CeCo4B4 (P42/nmc): theory against experiment

### Volume
| source | value | notes |
|---|---|---|
| experiment | 10.13 Å³/atom | diffraction |
| DFT-PBE | 9.93 Å³/atom | calculated |
| DFT-r2SCAN | 9.87 Å³/atom | calculated |